rock-salt ferrous oxide / DFT (PBE) / Fe spin moment 3.32 Bohr magnetons; vs experiment: ordered moment = 4.03 μB (for Fe, for the composition Fe₀.₉₉O, at 8 K, by neutron diffraction, on a powder)
willemite (zinc silicate) / SCAN / ΔHf -2.26 eV per atom; vs experiment: formation enthalpy = -1636.7 kJ/mol (298 K)
half-Heusler DyNiSb / BLYP (remark: 4f levels left out) / calculated energy band gap 0.30 eV; vs experiment: band gap = 0.13 eV (quoted experiment)
L12-ordered Mn3Ir / rev-vdW-DF2 / average volume per atom 12.2 Å³/atom
lanthanum tritelluride (LaTe3) (space group Cmcm) / PBE+D3 / ΔHf -1.10 eV per atom
NaSmP2S6 (space group P21/c) / revPBE / average volume per atom 24.4 Å³/atom; vs experiment: volume = 21.80 Å³/atom (diffraction)
magnesium thiogallate (MgGa2S4) (space group C2/c) / HSE06+D3 (remark: of the electrons alone, at long wavelengths) / refr. index 2.27 / birefringence Δn 0.0545
KSb (space group P21/c) / BLYP / calculated energy band gap 0.61 eV; vs experiment: band gap = 0.9 eV